Simulation summary

r2SCAN predicts that SnSiP2 (space group R3m) has a volume of 24.4 Å³/atom.
r2SCAN predicts that Chevrel-phase LaMo6Se8 has a volume of 21.3 Å³/atom.
r²SCAN+rVV10 predicts that F2O7Te2V2 (space group P-1) has a volume of 12.7 Å³/atom. Measurements on it find a volume of 13.18 Å³/atom (293 K, diffraction).
r²SCAN+rVV10 predicts that Cs3NiO4 (space group Imm2) has a volume of 22.8 Å³/atom.
PBE predicts that 15R-zinc(II) sulfide (space group R3m) has a volume of 20.2 Å³/atom. Measurements on ZnS (R3m) find a volume of 19.85 Å³/atom (15-layer polytype, diffraction).
r2SCAN gives NpFe4P12 (space group Im-3) a volume of 13.7 Å³/atom.
r2SCAN predicts that lutetium monosilicide (space group Pnma) has a volume of 19.8 Å³/atom.
r²SCAN+rVV10 gives F7ISbTa (space group P21) a volume of 18.7 Å³/atom.
HSE06+D3 gives Cu4Se4Ti (space group P-43m) a volume of 19.0 Å³/atom.
r2SCAN gives BaEuAl4O8 (space group P-31m) a volume of 13.6 Å³/atom.
r2SCAN gives Cs2SnI2Cl2 (space group I4/mmm) a volume of 43.1 Å³/atom.
r²SCAN+D4 gives nido-pentaborane (space group I4mm) a volume of 9.3 Å³/atom. Measurements on B5H9 (I4mm) find a volume of 9.85 Å³/atom (diffraction).
r2SCAN gives CoCuGa2Hf2 (space group P3m1) a volume of 15.8 Å³/atom.
r2SCAN predicts that CrTh2VS6 (space group P21/c) has a volume of 20.5 Å³/atom.
r2SCAN predicts that PdScZn2 (space group Cmcm) has a volume of 16.6 Å³/atom.
HSE06 predicts that GaLiPdTi (space group F-43m) has a volume of 14.1 Å³/atom.